DFT results

Q: What does HSE06 hybrid DFT give for MgCuTe2 (Amm2)?
A: The D(E) averaged from about 0.2 eV below to about 0.2 eV above EF is 0.318 states/eV per atom and the average vF is 7.214 10⁵ m/s.

Q: What does HISS give for Cu2 Nb2 Sr1 (I4/mmm)?
A: The D(E) averaged from about 0.2 eV below to about 0.2 eV above EF is 0.842 states/eV per atom.

In experiments on unstrained MgO (Fm-3m), the band gap is 7.8 eV.
Q: What does HSE06 hybrid DFT give for MgO (Fm-3m) (+1.5% shear strain between [001] and [110])?
A: The computed band-gap energy is 6.5 eV.

Task: estimate the r2SCAN meta-GGA result for Cu1 Nb1 Rh1 Ru1 (Pmmm) (in the NbRuNiCu lattice).
Answer: lowest Γ-point phonon frequency excluding acoustic modes (imaginary reported as negative) 163.1 1/cm, electron-phonon coupling parameter 0.383 and electron mean free path (EMFP) at 300 K 4.670 nm

Task: estimate the DFT-LDA result for Cd3ZnSe3Te (Cm) (at 1.5 GPa).
Answer: computed minimum direct band gap 0.239 eV

Q: What does GGA-PBEsol give for Co1 O2 Pt1 (R3̄m) ((101̄0) in-plane biaxial strain of +1.5%)?
A: The average vF is 5.284 10⁵ m/s, the total energy per atom referenced to zero strain is 7.580 meV/atom and the average in-plane stress (tensile positive) is 7.744 GPa.

Q: What does HSE06 hybrid DFT give for Ge1 Si3 Sn4 (Pmm2)?
A: The computed minimum direct band gap is 0.279 eV.

Task: estimate the GGA-PBEsol result for ZnAlAsS (R3m) (remark: doubtful).
Answer: average high-frequency dielectric constant 7.743 and n∞ (orientational average) 2.783